Simulation summary

Q: What does DFT-r2SCAN give for Sr2NiWO6 in I4/m?
A: The largest spin moment on one atom is 1.687 μB.
In experiments on it, the ordered moment is 1.9 μB (tetragonal B-site ordered double perovskite, for Ni, 1.5 K, neutron powder diffraction).

Task: estimate the AM05 result for the (100) HfZrN surface in Cmmm, orthorhombic (3.7 Å film) (remark: doubtful: it includes the strain energy of another functional's geometry).
Answer: surface energy 2.4 J/m²

Task: estimate the DFT-PBE result for an isolated sheet of SnBiSbTe4 in R3m, rhombohedral (1 layer) (remark: doubtful: it includes the strain energy of another functional's geometry).
Answer: energy of formation -0.2 eV per atom

Q: What does vdW-DF-C09 give for a sheet of α-TiNBr in Pmmn (1 layer)?
A: The cleavage energy is 0.4 J/m².

Task: estimate the DFT-r2SCAN result for Ti incorporated on the vanadium sublattice in AuSbV2O7 in C2, monoclinic (16.7% Ti).
Answer: net spin moment of the cell 1 μB and largest spin moment on one atom 0.208 μB

Task: estimate the MACE-MPA-0 (machine-learned potential) result for In2AlGaO6 in Cm, monoclinic.
Answer: shear modulus (Hill average) 58.90 GPa, Young's modulus (Hill average) 153.8 GPa, highest zone-centre vibration of the computed cell 722.9 cm⁻¹ and energy of mixing from InAlO3 and InGaO3 in the C2/m structure 6.41 meV/atom

Q: What does DFT-PBE give for MnCo2Pd in P4mm, tetragonal?
A: The lattice constant a is 2.747 Å, the lattice constant c is 6.828 Å, the density is 8.998 g/cm³, the mean distance to the nearest neighbour is 2.509 Å and the shortest distance between two atoms is 2.400 Å.

Task: estimate the LAK result for Zr incorporated on the Ta sublattice (3-fold site) in Ta2NbN3 in P-6, hexagonal (1 in 12) (remark: doubtful: it includes the strain energy of another functional's geometry).
Answer: substitution energy -0.7 eV

Task: estimate the DFT (LDA) result for Sc8InGaAl2N12 in P-1, triclinic (remark: doubtful).
Answer: mean electron mass 0.39 electron masses

Task: estimate the DFT (LDA) result for ZrSnS2Se2 in P2/m, monoclinic (remark: doubtful).
Answer: density of states within about 0.2 eV of the Fermi level 0.176 states/eV per atom

Task: estimate the PET-MAD-S 1.6+D3(BJ) (machine-learned potential) result for corundum-type indium sesquioxide.
Answer: volume 13 Å³ per atom
When In2O3 (R-3c) is measured, the volume is 12.61 Å³/atom (diffraction).

Q: What does DFT-PBE give for the neutral Sc vacancy (site 3 of 3) in Y2Sc3InN6 in Pm, monoclinic (36-atom cell)?
A: The mean outward shift of the defect site's first shell of neighbours is 0.274 Å and the largest shift of a host atom is 0.395 Å.

Q: What does PW91 give for the (0001) surface of alpha-quartz SiO2 in P3221 (9.1 Å film)?
A: The calculated band gap is 3.9 eV.
Experiment gives bulk SiO2 (hexagonal, P3121) a band gap of 8.9 eV (direct).

Task: estimate the PBE+D3(BJ) result for an isolated sheet of Sb2SSeTe in P21/m, monoclinic (2 layers).
Answer: cleavage energy 0.4 J/m²

Task: estimate the DFT (LDA) result for a sheet of Ge2SSe in P21/m (2 layers).
Answer: calculated band gap 0.9 eV
In the lab, bulk Ge2SSe (alloy, Pnma) shows a band gap of 1.38 eV (polarised absorption and photoreflectance).

Task: estimate the DFT-r2SCAN result for the (110) TiTaC2 surface in P4/mmm, tetragonal (13.3 Å film).
Answer: work function 3.8 eV

Q: What does CHGNet 0.3.0 (machine-learned potential) give for the (11-20) surface of BAlN2 in P3m1 (8.6 Å film)?
A: The surface energy is 0.2 J/m².

Q: What does MACE-MPA-0 (machine-learned potential) give for MgCdZn4O6 in Cm?
A: The volume is 13 Å³ per atom.

Task: estimate the HSE06@PBE result for an isolated sheet of InGaSe2 (remark: doubtful).
Answer: ionization potential 5.7 eV

Q: What does DFT-PBEsol give for TaAs2 (tantalum diarsenide) in C2/m, monoclinic?
A: The lattice constant a is 9.345 Å, the lattice constant b is 3.373 Å, the lattice constant c is 7.753 Å and the β of the conventional cell is 119.7 °.
Measurements on TaAs2 (C2/m) find a = 9.343, b = 3.386, c = 7.762 Å (monoclinic C2/m, X-ray powder diffraction, on the paper's own axes).

Q: What does AM05 give for Ge3Si in P-4m2, tetragonal?
A: The calculated widest gap near the Fermi level is 0.327 eV and the calculated gap between filled and empty levels is 0.327 eV.

Q: What does DFT-HSE06 give for the (110) zinc blende cuprous chloride surface (7.5 Å film)?
A: The electron affinity is 3.4 eV.

Q: What does DFT-PBE give for In6AsP2Sb3 in P31m?
A: The bulk modulus is 44 GPa.

Q: What does DFT-r2SCAN give for the (100) Sc2AlN3 surface in C2/m, monoclinic (13.8 Å film) (remark: doubtful: it includes the strain energy of another functional's geometry)?
A: The surface energy is 3.1 J/m².